Calculated properties

lautite (CuAsS); r2SCAN+rVV10; calculated band gap: 0.0 eV
ordered Mg0.2Zn0.8O (No. 36); r2SCANh; calculated band gap: 2.6 eV; vs measured: Mg0.2Zn0.8O (alloy, wurtzite, P63mc): optical gap 3.75 eV (film, 300 K, nominal composition, Mg fraction 0.1725 by EDX, Tauc plot of absorption)
BaSi4O9 (P321); HSE; calculated band gap: 6.5 eV
PtSm2BaO5 (No. 127); HSE (remark: 4f levels left out); calculated band gap: 3.9 eV
ordered MgTe0.8S0.2 (No. 119); an optimally tuned hybrid with spin-orbit coupling; calculated band gap: 3.7 eV
ordered PbSe0.5S0.5 (No. 166); HSE; calculated band gap: 0.8 eV; vs measured: PbSe0.5S0.5 (alloy, Fm-3m): band gap 0.33 eV (300 K)
Rb2Ba(CO3)2 (R-3m); HSE; calculated band gap: 5.4 eV
inverse trirutile Mn2TeO6 (No. 14); HSE; calculated band gap: 1.6 eV
TbZnSbO (P4/nmm); HSE (remark: 4f levels left out); calculated band gap: 0.8 eV
InCdAsS (No. 160); HSE; calculated band gap: 0.9 eV
corundum-type dirhodium trioxide; HSE; calculated band gap: 2.5 eV; vs measured: band gap 1.4 eV (I)
MnCaF6 (No. 148); HSE; calculated band gap: 5.6 eV
BeCdS2 (No. 33); r²SCAN; calculated band gap: 3.0 eV
InBiTe (No. 11); HSE; calculated band gap: 0.9 eV
stannite-type CZGeS; HSE; calculated band gap: 1.7 eV; vs measured: band gap 2.25 eV (stannite, 300 K, direct)
Rh14Sr5B10 (No. 69); r²SCAN; calculated band gap: 0.0 eV
ullmannite-type IrBiSe; r2SCAN+rVV10; calculated band gap: 0.8 eV
ScLiGeO4 (No. 62); HSE; calculated band gap: 6.0 eV
MgV4Se8 (F-43m); r²SCAN; calculated band gap: 0.6 eV
AlGeO3 (No. 162); DD-RSH-CAM with spin-orbit coupling; calculated band gap: 6.9 eV
PbCa3Se4 (No. 221); r2SCAN+rVV10; calculated band gap: 1.3 eV
NbTaO5 (No. 62); DD-r2SCANH with spin-orbit coupling; calculated band gap: 5.0 eV
BeTe (F-43m); HSEsol; calculated band gap: 2.5 eV; vs measured: band gap 2.8 eV (zinc blende, 300 K, indirect, optical reflection)
YTi4N6 (Cmcm); r²SCAN; calculated band gap: 0.0 eV